First-principles data

Sc2FeGaC [P4/mmm]; vdW-DF2; cell volume per atom 15.9 Å^3/atom
LaCuV2O7Cl [P4/mmm]; PBEsol; cell volume per atom 12.7 Å^3/atom
WSSe [P-6m2], -1% isotropic strain within the (0001) plane; HSE06; computed band-gap energy 1.41 eV [measured: WSSe (P3m1): optical gap = 1.89 eV (film, 1 layer, 4 K, reflectance contrast and photoluminescence)]
RbLiPtF6 [P-31c]; HSE06 (remark: doubtful); hole effective mass (harmonic mean over directions) 7.077 m₀
MnNi [Cmmm]; PBEsol (remark: doubtful); volumetric mass density 8.505 g/cc; mean distance to the closest neighbouring atom 2.459 Å; lattice constant a 3.591 Å; unit-cell edge length b 10.75 Å; unit-cell edge length c 3.449 Å; average nearest-neighbor distance at the 12-coordinate Ni site 2.504 Å
Ti2CoPd [P4/mmm]; EAM (force field); bulk modulus B 136 GPa
AlSF [Amm2]; rev-vdW-DF2; formation energy from the elements -1.88 eV per atom
TiTaFeNi [F-43m]; r2SCAN+rVV10 (remark: doubtful); D(E) averaged from about 0.2 eV below to about 0.2 eV above EF 0.882 states/eV per atom; mean Fermi speed 3.275 10⁵ m/s; spin polarization near EF -6.03 %; largest local magnetic moment (spin contribution) 1.612 μ_B
TaPt2Pd [Pmmn]; WC; D(E) averaged from about 0.2 eV below to about 0.2 eV above EF 0.430 states/eV per atom
Sc3Pd2Hg [P4/mmm]; HSE06; formation energy from the elements -0.89 eV per atom
TiNbGa2As2 [P4mm]; PET-OMAD-S (machine-learned potential); G_VRH 59.77 GPa; isotropic Young's modulus in the Voigt–Reuss–Hill (VRH) scheme 153.8 GPa; stiffness matrix element C11 181.4 GPa; stiffness matrix element C12 104.4 GPa; stiffness matrix element C13 75.98 GPa; stiffness matrix element C33 204.8 GPa
wurtzite InAs [P63mc], uniaxial strain ∥ [0001]: +1%; PET-MAD-S 1.6 (machine-learned potential); elastic strain energy 0.862 meV/atom; longitudinal stress in uniaxial tension (+) or compression (−) 0.974 GPa
ordered Ge0.875Si0.125 [P-4m2], -2.4% isotropic strain within the (001) plane; r²SCAN; strain component in the direction normal to (001) 1.748 %
ZnSnP14 [Pnma], ε = +3% along [010], all other strain components zero; HSE06; computed lowest direct band-gap energy E_dir 1.833 eV; elastic strain energy 10.38 meV/atom; longitudinal stress in uniaxial tension (+) or compression (−) 4.996 GPa [measured: unstrained ZnSnP14 (Pnma): band gap = 1.6 eV]
HfZrRuCo [F-43m]; MACE-MPA-0 (machine-learned potential) (remark: without LO-TO splitting); ω_max(Γ) 177 cm⁻¹
AgAlClBr3 [P1]; MS2 (remark: doubtful); hole effective mass (harmonic mean over directions) 2.754 m₀
Hf2VRu [P4/mmm]; PBEsol (remark: not the ground state); bulk modulus B 166 GPa
SrAu3Ni2 [P6/mmm]; MS1; spin polarization near EF -50.90 %; largest local magnetic moment (spin contribution) 0.370 μ_B
ZrTeSe4 [C2/m], -1.5% isotropic strain within the (100) plane; HSE06+D3; computed lowest direct band-gap energy E_dir 1.050 eV; hole effective mass (harmonic mean over directions) 0.220 m₀; elastic strain energy 4.852 meV/atom; avg. in-plane stress (+ = tension) -1.905 GPa
VAu5Ag2 [I4/mmm]; SevenNet-0 (machine-learned potential); formation energy from the elements 0.00 eV per atom
PtAuSb2 [P-3m1], constrained to the PtAuBi2 lattice; MS2; D(E) averaged from about 0.2 eV below to about 0.2 eV above EF 0.477 states/eV per atom; mean Fermi speed 6.197 10⁵ m/s
Ba2SrSn2O7 [I4/mmm], 15 GPa; MS-PBEl; electron band mass 0.39 m₀
Fr2SnH6 [P-3m1]; r²SCAN; cell volume per atom 19.2 Å^3/atom
ordered Sc2S0.5Se2.5 [C2/m], uniaxial strain ∥ [100]: +2.4%; r²SCAN; computed band-gap energy 0.00 eV
TiCu2 [Cmcm]; LDA; magnetic moment per atom 0.23 μB per atom
Mo3Te4 [R-3], -1.6% biaxial strain in the (11-20) plane; r²SCAN; computed band-gap energy 0.00 eV [measured: unstrained Mo3Te4 (hR15, R-3): band gap = 0 eV (a metal, no gap)]
BaSr2CaS4 [Cmmm], -2% isotropic strain within the (001) plane; MS0; cell volume per atom 27.2 Å^3/atom
Cr7Ge [Pm-3]; r2SCAN+rVV10; optical reflectivity at a wavelength of 589 nm 66.40 %; n(589 nm) 4.261; k at 589 nm 4.801; n(193 nm) 1.222; k at 193 nm 2.559
TaRh [P4/nmm]; vdW-DF3-opt1; lowest ω_opt(Γ) (< 0 if imaginary) 117.7 cm⁻¹
Mg3CrO6 [R3]; HSE06; computed lowest direct band-gap energy E_dir 2.038 eV; median optical transition energy 3.581 eV
PdPt5 [C2/m], 5 GPa; PBEsol; cell volume per atom 14.7 Å^3/atom
ZnTe [P63mc], started as P63mc (form 2); bond-order (force field); cell volume per atom 27.4 Å^3/atom [measured: ZnTe (F-43m): volume = 28.08 Å³/atom (diffraction)]